Calculated properties

[DFT (LDA)] SnSiO4 (P2_1), -0.8% biaxial strain in the (100) plane: calculated bandgap = 2.7 eV
[DFT-PBE] wurtzite InP: calculated min. direct gap = 0.521 eV; vs experiment: InP (P63mc): band gap = 1.42 eV (nanostructure, 300 K, photoluminescence)
[PBE+D3(BJ)] 3R-MoSe2 (R3m), +1.5% biaxial strain in the (0001) plane: electron effective mass = 0.63 m_0; vs experiment: MoSe2 (1H monolayer, P63/mmc): electron mass = 0.8 m_e (monolayer, temperature dependence of Shubnikov-de Haas oscillation amplitude)
[SevenNet-0 (machine-learned potential)] InSc6BiN8 (C2/m): bulk modulus = 206 GPa
[MACE-MPA-0 (machine-learned potential)] Ni2Si (Fm-3m): cell volume per atom = 13 Å³ per atom; vs experiment: Ni2Si (P63/mmc): volume = 10.22 Å³/atom (diffraction)
[DFT-PBEsol] InS, sheet, +0.8% biaxial strain in its plane: strain energy per atom = 0.565 meV atom⁻¹, mean in-plane 2D stress (positive = tensile) = 0.640 N/m
[PET-MAD-S 1.6 (machine-learned potential)] Li2TiF6 (P42/mnm), -1.5% biaxial strain in the (001) plane: strain energy per atom = 1.891 meV atom⁻¹, mean in-plane stress σ_∥ (positive = tensile) = -1.966 GPa
[DFT-PBE] AlGaN2 (P3m1), +0.75% biaxial strain in the (11-20) plane: directional harmonic mean hole mass ⟨1/m_h*⟩⁻¹ = 0.624 m_0, strain energy per atom = 1.427 meV atom⁻¹, mean in-plane stress σ_∥ (positive = tensile) = 2.849 GPa
[DFT-PBE] ReMo3S5Se3 (P3m1), +1.6% biaxial strain in the (0001) plane: largest atomic spin magnetic moment = 0.377 Bohr magnetons
[rigid-ion Morse (force field)] Ti3ZrO8 (P2/m), -1% biaxial strain in the (010) plane: strain energy per atom = 3.063 meV atom⁻¹, mean in-plane stress σ_∥ (positive = tensile) = -4.509 GPa
[DFT-r2SCAN] MoWN2 (P3m1) (remark: doubtful: the k-mesh, or the interpolation on it, may be too coarse): mean Fermi velocity ⟨v_F⟩ = 3.698 10⁵ m/s
[SevenNet-0 (machine-learned potential)] Sn3GeSi2N8 (Pm): cell volume per atom = 14 Å³ per atom
[DFT-PBE] KLaTi2O6 (Amm2): calculated bandgap = 1.8 eV
[PBE+D3(BJ)] Cu2SbBr (P3m1): cell volume per atom = 23 Å³ per atom
[DFT-r2SCAN] In3PAsSb (Imm2): ΔE_f = -0.3 eV/atom
[DFT-PBE] Al4PAs3 (Amm2): ΔE_f = -0.5 eV/atom
[SevenNet-l3i5 (machine-learned potential)] Ge8S3Se2Te3 (C2/m): min. optical phonon freq. at Γ (imag. as negative) = -99.36 cm-1
[DFT-PBEsol] CuAgMg (Imma): ΔE_f = -0.1 eV/atom
[EAM (force field)] Cu2AgNi (P4/mmm) (remark: without LO-TO splitting): highest Γ-point phonon frequency = 236 cm-1
[DFT-PBE] Al2CuCo (P-6m2): magnetic moment per atom = 0.2 μB per atom
[SCAN] SnSi4CGe4 (Cm) (remark: doubtful: it includes the strain energy of another functional's geometry): ΔE_f = 0.2 eV/atom
[HSE06@PBE] Ta2NaKO6 (P4/mmm): calculated min. direct gap = 4.126 eV
[DFT (LDA)] Mo4S3Se3Te2 (P3m1): calculated min. direct gap = 0.842 eV
[DFT-PBEsol] HfTaSi2 (P2_1/m), on the lattice of ZrHfSi2: mean nearest-neighbor separation = 2.584 Å, average Ta-site bond length (7 nearest neighbors) = 2.740 Å